According to r2SCAN+rVV10, SrZrSe2S (Pnma) has a V/N of 24.9 Å3/atom. According to r2SCAN, Cd4OF6 (P4_2/nmc) has a V/N of 13.9 Å3/atom. In experiments on Cd4OF6 (P42/nmc), the volume is 13.82 Å³/atom (293 K, diffraction). At the r2SCAN level, Ti3Sn (Fm-3m) shows a V/N of 17.9 Å3/atom. According to r2SCAN0, TlSrScF6 (F-43m) has a V/N of 18.9 Å3/atom. According to r2SCAN+U+rVV10, CsCoCl4 (I41/a) has a V/N of 32.5 Å3/atom. According to r2SCAN+U+rVV10, Gd2MnFeO6 (P21/c) has a V/N of 11.4 Å3/atom. At the r2SCAN level, MnFeS2 (I-42d) shows a V/N of 20.1 Å3/atom. At the PBE level, Re2B (Pnma) shows a V/N of 11.9 Å3/atom.